Simulation summary

SnSSe (P3m1), sheet, 3 layers by LDA (remark: doubtful) → electron affinity 5.45 eV
HfTeS, 2D sheet by PBEsol → electron affinity 4.93 eV
magnesium zinc chloride MgZnCl4, 2D sheet by revPBE+D3(BJ) → electron affinity 2.97 eV
(0001) α-quartz SiO2 surface, film thickness 9.1 Å by HSE06 → electron affinity 4.10 eV; vs observed: SiO2 (amorphous): electron affinity 0.9 eV (300 K, approximate)
CdI2-type HfS2, 2D sheet, 2-layer stack by LDA → electron affinity 5.47 eV
(11-20) AlIn2Sb2As surface (#156), film thickness 8.9 Å by LDA → electron affinity 4.07 eV
gallium phosphide GaP, (110) surface, film thickness 11.5 Å by r²SCAN → electron affinity 4.18 eV; vs observed: electron affinity 3.74 eV ((110) face, photoemission ionisation energy less the band gap)
(10-11) ilmenite SnZnO3 surface, film thickness 8.9 Å by PBE → electron affinity 5.57 eV